First-principles data

PBEsol gives MnFe4Ni15 [P4/mmm] a heat of formation of -0.08 eV per atom.
HSE06 predicts that Al2Ge2O7 [C2/m] (at 9 GPa) has a calculated smallest direct gap of 6.211 eV.
PBEsol gives Ca2AuO2Cl [R-3m] (-2% biaxial strain in the (0001) plane) (remark: doubtful) a harmonic mean of the directional hole effective masses of 1.380 m_e.
PBEsol gives Ca3MgZn2N2As2 [Pm] a strong-absorption onset (α = 10 μm⁻¹) of 2.050 eV, a reflectance (589 nm) of 38.25 %, a RI at 589 nm of 4.162, an optical constant k at λ = 589 nm of 0.560, a RI at 193 nm of 1.486 and an optical constant k at λ = 193 nm of 1.902.
rVV10 predicts that TaCoSe5 [Cmcm] (+2.25% uniaxial strain along [100]) has a DOS near EF (about ±0.4 eV) of 0.767 states/eV per atom, an energy relative to the unstrained structure of 3.603 meV/atom and a uniaxial stress σ (positive in tension) of 2.271 GPa.
MS-B86bl gives Nb3WC2N2 [P3m1] (remark: doubtful: it includes the strain energy of another functional's geometry) a heat of formation of -0.57 eV per atom.
r²SCAN gives CaInVF6 [P312] (+2% uniaxial strain along [0001]) a cell volume per atom of 17.8 Å³/atom.
PET-OMat-S (machine-learned potential) predicts that NaCrSe2 [P-3m1] has a lowest Γ-point phonon frequency excluding acoustic modes (imaginary reported as negative) of 113.2 cm-1.
PBEsol gives Fe3Al2Si [P-3m1] a magnetization M of 0.15 Bohr magnetons per atom.
HSE06+D3 predicts that Ga3AlSe2S2 [P3m1] (+2.4% uniaxial strain along [1-100]) has a cell volume per atom of 23.9 Å³/atom.
r2SCAN+D3(BJ) gives C10H20MgO12 [P-1] (at 1.5 GPa) a lowest Γ-point phonon frequency excluding acoustic modes (imaginary reported as negative) of 67.28 cm-1.
SevenNet-l3i5 (machine-learned potential) gives KLaFeCl6 [P312] a cell volume per atom of 31.4 Å³/atom.
LDA predicts that Zr4TaN4 [I4/m] (remark: doubtful: it includes the strain energy of another functional's geometry) has a heat of formation of -1.89 eV per atom.
PET-OMat-S (machine-learned potential) predicts that Hf2N2Se [P63/mmc] (+0.8% biaxial strain in the (0001) plane) has a cell volume per atom of 15.2 Å³/atom.
r2SCAN+rVV10 gives VMo2Se6 [P-31m] a DOS near EF (about ±0.2 eV) of 0.340 states/eV per atom.
WC predicts that HfTiP [P-62m] (+1% uniaxial strain along [11-20]) has a DOS near EF (about ±0.2 eV) of 0.925 states/eV per atom.
PBEsol gives Cs2GeCl5Br [I4mm] an electron effective mass of 0.55 m_e.
PBEsol gives Sr2ScNbO6 [Fm-3m] (remark: without LO-TO splitting) a highest phonon wavenumber at q = 0 (without LO–TO splitting) of 853 cm-1.
r2SCAN+rVV10 gives cubic CaTiO3 [Pm-3m] a cell volume per atom of 11.4 Å³/atom. Measurements on CaTiO3 (Pnma) find a volume of 11.17 Å³/atom (298 K, diffraction).
PBEsol predicts that RbKLiAs [P21/m] has a calculated band gap of 0.72 eV.
HSE06 predicts that ZrTiPd2Si2 [R3m] (+2.4% biaxial strain in the (11-20) plane) has a lattice strain Δd/d0 of the (11-20) planes of -2.004 %.
r2SCAN+rVV10 predicts that IrCo5 [P-62m] has a heat of formation of 0.00 eV per atom.
r2SCAN+rVV10 gives WZrTiSe6 [Cm] a cell volume per atom of 22.5 Å³/atom.
PET-OMat-S (machine-learned potential) predicts that Mg2CuAlTe4 [I-42m] has a Voigt–Reuss–Hill shear modulus of 16.93 GPa, a modulus of elasticity (Hill average) of 44.58 GPa, a C11 of 54.49 GPa, a C12 of 31.67 GPa, a C13 of 33.92 GPa and a C33 of 57.17 GPa.
MACE-MPA-0 (machine-learned potential) gives H8NC3Cl [P21/c] (+1.2% uniaxial strain along [010]) a cell volume per atom of 10.5 Å³/atom. As measured, unstrained H8NC3Cl (P21/c) has a volume of 9.42 Å³/atom (296 K, diffraction).
PBEsol predicts that BeHg3S4 [P-43m] (remark: doubtful: two programs disagree under PBEsol) has a mean high-frequency relative permittivity of 10.31 and a n∞ (orientational average) of 3.211.
PET-OMat-S (machine-learned potential) predicts that ZrRhP [Pnma] has a cell volume per atom of 15.4 Å³/atom.
HSE06 predicts that PbCd3S2Se2 [R3m] has a calculated band gap of 1.87 eV.
r²SCAN gives Ag2InCl5 [Cmcm] an electron effective mass of 0.44 m_e.
MACE-MPA-0 (machine-learned potential) gives ScNiCr2O6 [R3] (-3.6% uniaxial strain along [11-20]) a cell volume per atom of 10.3 Å³/atom.
r²SCAN gives CdGa4Bi4Se [R3m] (at 4 GPa) an a of 4.358 Å, a lattice parameter c of 53.17 Å, a density ρ of 7.441 g/cm^3, a ⟨dNN⟩ of 2.620 Å, a d_min(Se–first shell) of 2.417 Å and a longest Se bond length in the first coordination shell of 2.668 Å.
MACE-MPA-0 (machine-learned potential) predicts that AgScInAl [Pmmm] (+1.5% uniaxial strain along [010]) has an energy relative to the unstrained structure of 0.941 meV/atom and a uniaxial stress σ (positive in tension) of 1.031 GPa.